[GGA-PBEsol] La3YO6 (space group Pm), -1% biaxial strain in the (001) plane: ΔE vs. the undeformed cell = 1.254 meV/atom, mean biaxial stress (tension positive) = -1.196 GPa
[LDA+U] Sr3TiO5 (space group I4/mcm): theoretical bandgap energy = 2.78 eV
[Stillinger-Weber (force field)] zinc-blende ZnS (space group F-43m), -1% biaxial strain in the (111) plane: average volume per atom = 19.6 A^3/atom; vs measured: unstrained ZnS (F-43m): volume 19.84 Å³/atom (diffraction)
[RPBE] Cu2NiO4 (space group Imma): theoretical bandgap energy = 0.00 eV
[WC] Ba3ZrHf2O9 (space group P4/mmm, tetragonal) (remark: doubtful: it includes the strain energy of another functional's geometry): formation energy = -3.59 eV atom⁻¹
[GGA-PBE] Ruddlesden-Popper Ba2SnO4 (space group I4/mmm, tetragonal), (001) plane strained biaxially by -3.6%, remaining dimensions unchanged: theoretical minimum direct band gap = 3.350 eV
[GGA-PBE] Nb5ZrN6 (space group P-3m1, trigonal): density = 8.055 g/cm^3, average distance from each atom to its closest neighbor = 2.215 Å, cell length a = 3.150 Å, lattice constant c = 15.35 Å, average distance from the Nb site to its 6 nearest neighbors = 2.215 Å
[GGA-PBEsol] B2 TiRu (space group Pm-3m, cubic), at 2 GPa: cell length a = 3.035 Å, density = 8.843 g/cm^3, average distance from each atom to its closest neighbor = 2.629 Å, smallest first-neighbour distance of ruthenium = 2.629 Å, longest center-to-vertex distance in the Ru coordination polyhedron = 2.629 Å, change in cell volume = -0.843 %; vs measured: TiRu (Pm-3m) at ambient pressure: a = 3.06 Å
[GGA-PBEsol] Rb6ClBr5 (space group C2/m, monoclinic) (remark: doubtful): directional harmonic mean hole mass ⟨1/m_h*⟩⁻¹ = 1.155 m_0
[GGA-PBE] Ag2InSn (space group P-6m2), +0.75% uniaxial strain along [0001]: strain averaged over the two transverse directions = -0.296 %
[GGA-PBEsol] CaZn2P2 (space group P-3m1, trigonal), fixed CaZn2As2 cell: average distance from each atom to its closest neighbor = 2.588 Å, average distance from the P site to its 4 nearest neighbors = 2.497 Å
[rev-vdW-DF2] Sr2BiTaO6 (space group Pmm2) (remark: doubtful): electron effective mass m* = 3.00 m_0
[RPBE] Ag2In2GeS6 (space group Cc, monoclinic), under +2.25% shear between [010] and [001]: theoretical bandgap energy = 0.99 eV; vs measured: unstrained Ag2In2GeS6 (Cc): optical gap 2.0 eV (single crystal, 200 K)
[GGA-PBEsol] RuCoIrPtSi8 (space group Pmm2), +2.4% biaxial strain in the (001) plane, other dimensions held: average distance from each atom to its closest neighbor = 2.396 Å, smallest first-neighbour distance of platinum = 2.533 Å, longest center-to-vertex distance in the Pt coordination polyhedron = 2.582 Å
[LDA] SnGe3S4 (space group Pm): formation energy = -0.42 eV atom⁻¹
[HSE06@PBE] Sn2S3Se (space group P3m1): theoretical bandgap energy = 1.25 eV